Calculated properties

When Cu3Pt2 (I4/mmm) is calculated with BEEF-vdW, the volume is 13.8 Å³ per atom.
When CdAsP (C2) is calculated with DFT-PBEsol, the electron effective mass is 0.26 electron masses.
We ran DFT-HSE06 on CrNb3Hf2N6 (P3m1) (remark: doubtful: it includes the strain energy of another functional's geometry) and found that its formation energy is -1.19 eV per atom.
We ran DFT-r2SCAN on nickel tantalate (P-421m) and found that its volume is 11.4 Å³ per atom. In experiments on NiTa2O6 (P42/mnm), the volume is 11.33 Å³/atom (diffraction).
When SnAg4 (C2/m) is calculated with DFT-PBEsol, the bulk modulus is 105 GPa.
We ran DFT-PBEsol on Sn2HfGeO8 (Cmmm) and found that its lowest optical phonon at the zone centre (negative if imaginary) is 89.17 cm⁻¹, its mean electronic relative permittivity is 4.600 and its long-wavelength refractive index (mean over directions) is 2.145.
We ran PBEsol+SOC on Y2NdO4Cl (P4/mmm) and found that its computed band gap is 0.00 eV.
When SiGe (P63mc) is calculated with DFT-r2SCAN, the elastic constant C33 is 196.6 GPa, the elastic constant C44 is 53.84 GPa, the Poisson's ratio (Hill average) is 0.199, the Vickers hardness (empirical estimate) is 9.568 GPa, the longitudinal speed of sound in a polycrystal is 6.549 km/s and the transverse speed of sound in a polycrystal is 4.016 km/s.
We ran DFT-r2SCAN on Pd3Si4 (R-3m) ((0001) biaxial strain, ε = +2.4%) and found that its density of states within about 0.2 eV of the Fermi level is 0.302 states/eV per atom, its energy relative to the unstrained cell is 12.71 meV/atom and its mean in-plane stress, positive in tension is 5.411 GPa.
We ran HISS on PbPt5P (P4/mmm) and found that its computed band gap is 0.00 eV.
When SnAl2ZnN4 (Pm) is calculated with DFT (LDA), the volume is 11.6 Å³ per atom.
When C6H6IP (P21/m) (-2.4% strain along the [010] axis, no transverse cell relaxation) is calculated with HSE03, the computed band gap is 3.35 eV.
We ran OFR2 on Ga2Ba3Ge2 (Immm) and found that its formation energy is -0.65 eV per atom.
When Au4Ti (I4/m) (under uniaxial strain of +1.5% in the [110] direction) is calculated with SevenNet-0 (machine-learned potential), the energy relative to the unstrained cell is 0.372 meV/atom and the uniaxial stress, positive in tension is 0.456 GPa.
When Cu2Au3 (P-3m1) (under uniaxial strain of +2.4% in the [11-20] direction) is calculated with BEEF-vdW, the volume is 17.6 Å³ per atom.
When GeTeF6 (R-3) (at 5 GPa) is calculated with DFT (LDA), the volume is 13.4 Å³ per atom.
We ran DFT-PBEsol on Sc2Al3InN6 (P1) and found that its electron effective mass is 0.36 electron masses.
When Al2Ga4N5P (Cm) (under an applied pressure of 4 GPa) is calculated with DFT-PBEsol, the reflectance at 589 nm is 22.31 %, the refractive index at 589 nm is 2.784, the extinction coefficient at 589 nm is 0.129, the refractive index at 193 nm is 2.752 and the extinction coefficient at 193 nm is 1.923.
When Cr2B (Fddd) is calculated with DFT-HSE06, the volume is 9.1 Å³ per atom. When Cr2B (I4/mcm) is measured, the volume is 9.67 Å³/atom (diffraction).
When SnAsSe2 (P21/m) is calculated with OFR2, the density of states within about 0.2 eV of the Fermi level is 0.207 states/eV per atom.
We ran optPBE-vdW on W2HfSi2C5 (R3m) (remark: doubtful: the average over energy may be far from the value at the Fermi level itself, and can even change the other way) and found that its density of states within about 0.2 eV of the Fermi level is 0.348 states/eV per atom.
We ran PET-OMat-S (machine-learned potential) on BiHg2BaSb (P21/m) (remark: without LO-TO splitting) and found that its highest zone-center phonon is 123 cm⁻¹.
When pyrite platinum diphosphide is calculated with PET-OMat-S (machine-learned potential), the bulk modulus is 165 GPa.
When Y3O4Br (P4/mmm) is calculated with WC, the electron effective mass is 0.40 electron masses.
When NaAcFeH6 (P3m1) is calculated with PET-OMat-S (machine-learned potential) (remark: without LO-TO splitting), the highest zone-center phonon is 1661 cm⁻¹.
When elemental bismuth-IV ((010) biaxial strain, ε = -2.25%) is calculated with DFT-PBEsol, the density of states within about 0.2 eV of the Fermi level is 0.529 states/eV per atom and the mean in-plane stress, positive in tension is -2.100 GPa.
When CuKRb2Cs2Sb2 (R-3m) ((10-10) biaxial strain, ε = -2%) is calculated with MACE-MPA-0 (machine-learned potential), the volume is 40.9 Å³ per atom.
We ran PET-OMat-S (machine-learned potential) on Nb2Te9 (C2/c) (remark: doubtful: it includes the strain energy of another functional's geometry) and found that its formation energy is -0.29 eV per atom.
We ran DFT-PBEsol on GaZnTi6 (Pm-3) ((001) biaxial strain, ε = +1.5%) and found that its density of states within about 0.2 eV of the Fermi level is 0.854 states/eV per atom, its energy relative to the unstrained cell is 4.516 meV/atom and its mean in-plane stress, positive in tension is 3.877 GPa.
We ran optPBE-vdW on Si4CSn2Ge (P1) (ordered, space group Cm, 100% unlike pairs) and found that its density of states within about 0.4 eV of the Fermi level is 0.182 states/eV per atom.
When Mo2As2P (Amm2) is calculated with MACE-MPA-0 (machine-learned potential), the energy relative to the Imm2 order with 30% unlike pairs is -87.09 meV/atom.
When YZnGa (P-6m2) is calculated with PET-OMAD-S (machine-learned potential), the bulk modulus is 73 GPa.